According to r2SCAN, caesium germanium chloride [No. 160] has an electron effective mass m* of 0.59 mₑ.

At the MS2 level, wurtzite AlN [P63mc] shows an electron effective mass m* of 0.29 mₑ.

At the PBEsol level, 4H-zinc(II) sulfide ((0001)-plane biaxial strain: +0.75%) shows an electron effective mass m* of 0.17 mₑ. When unstrained ZnS (F-43m) is measured, the electron mass is 0.2 m_e (infrared cyclotron resonance in pulsed fields).

According to AM05, In2SiGeO7 [Cm] has an electron effective mass m* of 0.30 mₑ.

At the PBE level, germanium carbide [No. 194] shows an electron effective mass m* of 0.12 mₑ.

According to PBE, PbHg<sub>4</sub>S<sub>5</sub> (lead mercury sulfide) [No. 44] ((100)-plane biaxial strain: -1%) has an electron effective mass m* of 0.54 mₑ.

At the r2SCAN level, Ga5InN6 [P3m1] (+1% biaxial strain in the (0001) plane) shows an electron effective mass m* of 0.15 mₑ.

According to LDA (VWN), MgLa<sub>2</sub>O<sub>4</sub> (magnesium lanthanum oxide) [No. 139] ((001)-plane biaxial strain: +0.8%) has an electron effective mass m* of 0.57 mₑ.

At the rev-vdW-DF2 level, hydrogen [No. 65] (strained +0.75% in shear between [010] and [100]) shows an electron effective mass m* of 0.84 mₑ.

According to PBEsol, Ti3SiO8 [Cmmm] (+3.6% shear strain between [010] and [100]) (remark: doubtful) has an electron effective mass m* of 1.07 mₑ.

At the LDA level, BAl<sub>5</sub>N<sub>5</sub>P [No. 156] (under uniaxial strain of +2.4% in the [0001] direction) shows an electron effective mass m* of 0.66 mₑ.

At the GLLB-SC level, In3GaP4 [Amm2] (-1.5% biaxial strain in the (001) plane) shows an electron effective mass m* of 0.11 mₑ.

According to PBE, GeHfO<sub>4</sub> [No. 11] (under uniaxial strain of +3% in the [100] direction) has an electron effective mass m* of 0.72 mₑ.

At the PBEsol level, In2AlGaO6 [R3] (at 6 GPa) shows an electron effective mass m* of 0.24 mₑ.

According to PBEsol, hafnium zirconate [No. 4] ((010)-plane biaxial strain: +2.4%) has an electron effective mass m* of 2.04 mₑ.

According to PBEsol, a free-standing 2D crystal of Bi<sub>4</sub>S<sub>3</sub>Te<sub>3</sub> (uniaxial strain of +3% in the sheet plane, transverse to the shortest primitive vector) has an electron effective mass m* of 0.11 mₑ.

At the GLLB-SC level, GeSiO<sub>4</sub> [No. 4] shows an electron effective mass m* of 0.60 mₑ.

At the PBEsol level, LiCu3Al4O8 [C2] (-1% biaxial strain in the (010) plane) shows an electron effective mass m* of 0.63 mₑ.

At the rSCAN level, Sc2AlGaO6 [Cm] shows an electron effective mass m* of 0.60 mₑ.

At the PBEsol level, Sc<sub>2</sub>AlInN<sub>4</sub> (scandium aluminum indium nitride) [No. 74] (Imma ordering, 62% unlike pairs) shows an electron effective mass m* of 0.38 mₑ.

According to rVV10, Sn<sub>2</sub>Ge<sub>2</sub>SSe<sub>3</sub> [No. 6] (strained +0.75% in shear between [001] and [100]) has an electron effective mass m* of 0.33 mₑ.

According to r2SCAN, SnGeSiSe<sub>6</sub> [No. 9] has an electron effective mass m* of 0.39 mₑ.

According to PBEsol, baddeleyite titanium(IV) oxide has an electron effective mass m* of 1.85 mₑ. In experiments on TiO2 (anatase, I41/amd), the electron mass is 1 m_e (single crystal).

According to r2SCAN, sodium chromium oxide [No. 12] has an electron effective mass m* of 1.60 mₑ.